Heusler LuPd₂Sn, +2.25% [001]/[110] shear strain; DFT (PBEsol) (remark: without LO-TO splitting); top zone-centre optical mode: 149 cm⁻¹
ordered Mg₀.₅Zn₀.₅Se in P4̄m2, P = 4 GPa; r2SCAN meta-GGA; V/N: 23 Å³/atom
Al₃Cu₄ in Immm; DFT (PBEsol); density of electronic states g(E) within roughly 0.2 eV on either side of the Fermi level: 0.195 states/eV per atom
BaLaCoS4 in I4mm; PBEsol+SOC; density of electronic states g(E) within roughly 0.2 eV on either side of the Fermi level: 0.477 states/eV per atom
AuBS₂ in I4̄2d; rev-vdW-DF2; heat of formation: -0.2 eV/atom
GeSbSe3 in R-3; BEEF-vdW; lowest optical phonon frequency at Γ (imaginary shown as negative): 18.75 cm⁻¹
AsMn₃Ni in P4̄m2; HSE06 hybrid DFT; density of electronic states g(E) within roughly 0.4 eV on either side of the Fermi level: 0.287 states/eV per atom; largest on-site spin moment: 4.523 Bohr magnetons
Li2CdSnTe4 in I-4; HSE06 hybrid DFT; density: 4.717 g/cm3; average nearest-neighbor distance: 2.763 Å; a-axis lattice constant: 6.490 Å; unit-cell parameter c: 12.62 Å; average nearest-neighbor distance around Li (CN = 4): 2.773 Å
In₅N₃P₂ in R3̄m; PET-OMat-S (machine-learned potential) (remark: without LO-TO splitting); top zone-centre optical mode: 424 cm⁻¹
rock-salt NZr in Fm3̄m, [001] axis strained uniaxially by -2.4%; DFT (PBEsol); resistivity ρ at 300 K: 11 uOhm cm; vs expt.: unstrained NZr (Fm-3m): resistivity 20 μΩ cm (ceramic)
Ga4Sb3As in P3m1; HSE06 hybrid DFT; V/N: 27 Å³/atom
ordered Cd₀.₅Mg₀.₅S in Pmn2₁, [001] axis strained uniaxially by -2.4%; r2SCAN-L; strain energy per atom: 0.431 meV/atom; stress along the uniaxial loading direction (positive for tension): -0.547 GPa
C₆NbTa₄V in P3̄m1; r2SCAN meta-GGA; density of electronic states g(E) within roughly 0.4 eV on either side of the Fermi level: 0.356 states/eV per atom
TeZr in P4/nmm, under biaxial strain of -2.4% in the (001) plane; rVV10; lowest optical phonon frequency at Γ (imaginary shown as negative): 74.34 cm⁻¹
H₂Sr in Pnma, cell parameters taken from CaH₂; HSE06 hybrid DFT; calculated lowest direct bandgap: 5.048 eV
ScZnGaAl in Pmmm; mBEEF; density of electronic states g(E) within roughly 0.2 eV on either side of the Fermi level: 0.293 states/eV per atom; ⟨v_F⟩: 8.020 10⁵ m/s
ordered Sc₀.₄Al₀.₆N in Imm2; DFT (PBEsol); calculated energy band gap: 2.7 eV
FrLuTe₂ in P6₃/mmc; HSE06 hybrid DFT; V/N: 39 Å³/atom
CaCdI₆Sr in P312; r2SCAN+D4; V/N: 42 Å³/atom
F₆PbPd in R3̄m; DFT (PBEsol) (remark: doubtful); orientationally averaged effective hole mass (harmonic average): 2.381 m_0
ordered Cd₀.₈Mg₀.₂S in I4̄m2; CAM-B3LYP; V/N: 25 Å³/atom
AuV in P4/nmm, cell parameters taken from TiAu; r2SCAN meta-GGA; density of electronic states g(E) within roughly 0.2 eV on either side of the Fermi level: 0.694 states/eV per atom; ⟨v_F⟩: 3.648 10⁵ m/s; near-E_F spin polarization: 22.24 %; largest on-site spin moment: 0.968 Bohr magnetons
2H-Se₂W; PBEsol on HSE06 bands + spin-orbit coupling; electron mobility along the c axis at 300 K: 210.5 cm²/(V s); p-type carrier mobility at 300 K (orientational average): 447.9 cm²/(V s); μ_h (⊥ c, 300 K): 508.8 cm²/(V s); hole mobility along the c axis at 300 K: 325.9 cm²/(V s); μ_p (∥ stress, 300 K): 508.8 cm²/(V s); average hole mobility perpendicular to the stress at 300 K: 417.4 cm²/(V s); vs expt.: electron mobility 100 cm²/(V s), hole mobility 80 cm²/(V s), hole mobility 178 cm²/(V s) (4.3e+16 carriers per cm³, in the basal plane, 295 K, Hall mobility, van der Pauw Hall effect), hole mobility 200 cm²/(V s) (single crystal, 1e+17 carriers per cm³, p-type, as-grown)
AsIn₄PSb₂ in R3m; r2SCAN meta-GGA (remark: without LO-TO splitting); top zone-centre optical mode: 300 cm⁻¹
Lu₂S in P4/nmm; r2SCAN meta-GGA; resistivity ρ at 300 K: 53 uOhm cm
Bi₂O₆W in Aea2, [010] axis strained uniaxially by -2.25%; r2SCAN meta-GGA (remark: without LO-TO splitting); top zone-centre optical mode: 988 cm⁻¹; vs expt.: unstrained Bi2O6W (orthorhombic Aurivillius, Pca21): highest zone-centre phonon 816 cm⁻¹ (powder, 300 K, Raman)
K₂Pd₃Se₄ in Fmmm; HISS; calculated lowest direct bandgap: 2.187 eV; orientationally averaged effective hole mass (harmonic average): 0.976 m_0
AuIn₂SbSn₂ in R3̄m; rMS-RPBEl (remark: doubtful); density of electronic states g(E) within roughly 0.2 eV on either side of the Fermi level: 0.395 states/eV per atom
AlKS₂ in I4̄2d; r2SCAN meta-GGA (remark: doubtful); orientationally averaged effective hole mass (harmonic average): 1.315 m_0
C₄Nb₂VW in Pmm2; HSE06 hybrid DFT (remark: doubtful: it includes the strain energy of another functional's geometry); heat of formation: -0.1 eV/atom
La₃LuO₆ in P3m1, P = 5 GPa; DFT-LDA; V/N: 14 Å³/atom
Mo₃Ta in Cmcm; r2SCAN+SOC; heat of formation: -0.1 eV/atom